Calculated properties

Mo2NiB2 (Immm), (010) surface, 9.0 Å film by DFT-LDA → WF 5.4 eV
Mo1 Re1 Se4 (Cm), two-dimensional crystal, 2 monolayers by r2SCAN meta-GGA → WF 4.3 eV
NiAs-type CrSb (10-10) surface, 10.4 Å thin film by DFT (PBE) → WF 4.8 eV
D022 VNi3 (100) surface (I4/mmm), 5.2 Å thin film by DFT (PBEsol) → WF 4.7 eV
ordered Sc0.5In0.5N (11-20) surface (R-3m), 4.9 Å thin film by r²SCAN+D3(BJ) → WF 3.9 eV
LaB5P (P4mm), (110) surface, 11.9 Å film by revPBE (remark: doubtful: the cells may differ in a second way, such as a distortion that only some of them made, so their differences needn't come from the stated change) → WF 3.7 eV
ordered HfSi0.5Sn0.5 (010) surface (P21/m), 7.8 Å thin film by DFT (PBEsol) → WF 3.9 eV
K (111) surface (Im-3m), 7.6 Å thin film by DFT (PBEsol) → WF 2.2 eV; vs experiment: K (Im-3m): work function 2.3 eV
Li2 Mg1 Tl1 (110) surface (Fm-3m), 7.1 Å thin film by DFT (PBEsol) → WF 3.7 eV
C2 Hf3 N1 (001) surface (I4/mmm), 20.6 Å thin film by DFT (PBEsol) → WF 3.4 eV
N3 Ti2 Zr1 (010) surface (Immm), 4.4 Å thin film by DFT (PBE) → WF 2.6 eV
Al1 As1, (110)-oriented film, thickness ~14 Å, N replacing the outermost As atoms by PBE+D3(BJ) → WF 4.7 eV